DFT results

Li2TlCl3, (010) film, about 8 Å thick (on the ordered crystal's own axes) by DFT-LDA -> ionization potential 6.4 eV
BeAg₂SnS₄ (I-42m), (100) slab, slab thickness = 13.1 Å by r2SCAN meta-GGA -> ionization potential 5.5 eV
ErSeO3Cl (Pnma), (010) surface, 6.9 Å film by HSEsol -> ionization potential 8.3 eV
RbIF, thin film exposing the (101) face, ≈8-Å-thick layer with the outermost Rb substituted by Cs, indices in the ordered crystal's lattice basis by optB88-vdW -> ionization potential 3.9 eV
Zr₂TiO₆ (P4₂/mnm), (100) slab, slab thickness = 4.8 Å by r²SCAN+D3(BJ)-ATM -> ionization potential 8.0 eV
InSeF (C2/m), sheet, 2 layers by DFT-LDA -> ionization potential 6.2 eV
dilithium oxide (P4₂/mnm), (001) slab, slab thickness = 4.6 Å by DFT (PBEsol) -> ionization potential 4.7 eV
diantimony triselenide (P2₁/m), (010) slab, slab thickness = 4.0 Å by DFT (PBEsol) -> ionization potential 5.3 eV; vs experiment: Sb2Se3 (orthorhombic, Pbnm setting, Pnma): ionisation energy 5.13 eV ((100) face, XPS valence band edge and secondary electron cut-off)
Sn₄PtS₃Se₇ (Cm), freestanding sheet, 1L by rev-vdW-DF2 (remark: doubtful) -> ionization potential 6.2 eV
InAl2As2Sb (I-4m2), (100) surface, 8.5 Å film by DFT-LDA -> ionization potential 5.0 eV
ZnGaAsS (R3m), (11-20) surface, 13.7 Å film by DFT (PBEsol) -> ionization potential 5.3 eV
Cd₂SnSiP₄ (I-4), (100) slab, slab thickness = 8.6 Å by r2SCAN meta-GGA -> ionization potential 5.2 eV
Y2AsSb (P63/mmc), (11-20) surface, 6.2 Å film by r2SCAN meta-GGA -> ionization potential 4.1 eV
MgZnTe₂, thin film exposing the (110) face, roughly 11 Å in thickness, outermost Te sites occupied by S by r2SCAN meta-GGA -> ionization potential 5.6 eV
sodium carbodiimide (C2/m), (010) slab, slab thickness = 4.9 Å by r2SCAN meta-GGA -> ionization potential 4.5 eV
Li2BaCaP2 (P-3m1), (11-20) surface, 4.4 Å film by sX-LDA -> ionization potential 3.3 eV
CaTlI₃ (P2₁/m), freestanding sheet, 4 monolayers by SOGGA -> ionization potential 5.8 eV
GaAl₄Sb₅ (I-4m2), (100) slab, slab thickness = 4.4 Å by r2SCAN meta-GGA -> ionization potential 5.3 eV
lanthanum lutetium oxide (P6₃/mmc), (11-20) slab, slab thickness = 3.8 Å by HSE06 hybrid DFT -> ionization potential 5.8 eV
PdSnSe₄, freestanding sheet by EV93 -> ionization potential 5.3 eV
Te2Se, neutral Te vacancy (3-fold site) in a sheet, 48-atom cell by DFT (PBEsol) (remark: doubtful) -> ionization potential 5.5 eV
Pb4SnSSe4 (I4/m), (100) surface, 4.8 Å film by DFT (PBEsol) -> ionization potential 4.4 eV
ZnV2O6 (Amm2), (110) surface, 5.6 Å film by HSE06 hybrid DFT -> ionization potential 8.7 eV
MoSSe (R3m), freestanding sheet, 2 monolayers by r²SCAN+D3(BJ)+SOC (remark: doubtful) -> ionization potential 4.7 eV
VCu₃O₆ (Cmc2₁), (100) slab, slab thickness = 7.9 Å by r2SCAN meta-GGA -> ionization potential 7.0 eV
Ca₂AgAuAs₂ (P-6m2), (11-20) slab, slab thickness = 4.4 Å by r²SCAN+SOC -> ionization potential 4.0 eV
InGa₄PSb₄ (R3m), (11-20) slab, slab thickness = 8.6 Å by v2-sregTM -> ionization potential 4.8 eV
CeH₂P₂O₆ (P-3m1), freestanding sheet, 1L by TM -> ionization potential 6.7 eV
MgBeZn₂O₄ (I-42m), (100) slab, slab thickness = 4.4 Å by HSE06 hybrid DFT -> ionization potential 6.4 eV
hafnium molybdate (P-3m1), freestanding sheet, 2 monolayers by MS0 -> ionization potential 9.1 eV
CuNbO3 (P-1), (010) surface, 4.5 Å film by HISS -> ionization potential 6.9 eV
LaPTe, (010) film, about 8 Å thick (on the ordered crystal's own axes), with Se for the outermost Te by SCAN+rVV10 -> ionization potential 4.2 eV